Q: What does PBE+D3(BJ) give for AlB3N4 [C2/m] (at 2 GPa)?
A: The volume is 9.2 Å³ per atom.

Q: What does RPBE+D3 give for zinc-blende gallium antimonide [F-43m] (-1% biaxial strain parallel to (001))?
A: The volume is 29.3 Å³ per atom.

Task: estimate the BLYP result for cubic Te (tellurium) [Pm-3m].
Answer: volume 35.8 Å³ per atom
Measurements on Te (P3121) find a volume of 34.00 Å³/atom (diffraction).

Q: What does DFT (PBEsol) give for GeSn7 [P-43m] (+0.8% uniaxial strain along [110])?
A: The volume is 33.2 Å³ per atom.

Task: estimate the DFT (PBEsol) result for rhombohedral Tl2CS [R-3m].
Answer: volume 18.6 Å³ per atom

Task: estimate the DFT (PBEsol) result for wurtzite gallium arsenide [P6_3mc] (-0.75% [0001] uniaxial strain).
Answer: volume 22.9 Å³ per atom
When unstrained GaAs (F-43m) is measured, the volume is 22.59 Å³/atom (diffraction).

Task: estimate the CHGNet 0.3.0 (machine-learned potential) result for trigonal SrZnO2 (strontium zinc oxide) [P3m1] (pressure: 0.5 GPa).
Answer: volume 17.1 Å³ per atom
When SrZnO2 (Pnma) at ambient pressure is measured, the volume is 13.90 Å³/atom (diffraction).

Q: What does DFT (PBE) give for orthorhombic WTiO4 [Cmmm] (+1% [001] uniaxial strain)?
A: The volume is 11.1 Å³ per atom.

Task: estimate the vdW-DF2 result for orthorhombic KScZr2O6 [Pmm2].
Answer: volume 15.4 Å³ per atom

Q: What does SevenNet-0 (machine-learned potential) give for rhombohedral CoNiSi4 [R-3m]?
A: The volume is 13.1 Å³ per atom.

Task: estimate the PET-OMAD-S+D3(BJ) (machine-learned potential) result for trigonal Cd4Hg2SeS5 [P3m1] (+4.5% biaxial strain parallel to (11-20)).
Answer: volume 25.7 Å³ per atom

Task: estimate the GFN1-xTB (tight binding) result for diamond cubic tin (-1% biaxial strain parallel to (001)).
Answer: volume 34.2 Å³ per atom
Experiment gives unstrained Sn (Fd-3m) a volume of 34.19 Å³/atom (diffraction).

Q: What does PET-OMat-S (machine-learned potential) give for trigonal In2AlAs3 [P3m1]?
A: The volume is 27.5 Å³ per atom.

Task: estimate the DFT (PBE) result for orthorhombic Se2MoO9 [Cmmm].
Answer: volume 13.6 Å³ per atom

Q: What does MACE-MPA-0+D3(BJ) (machine-learned potential) give for orthorhombic SrSc2HfO6 [Imm2]?
A: The volume is 12.7 Å³ per atom.

Task: estimate the r2SCAN+D3(BJ) result for TiPtTe4 [P2/m] (at 4 GPa).
Answer: volume 24.7 Å³ per atom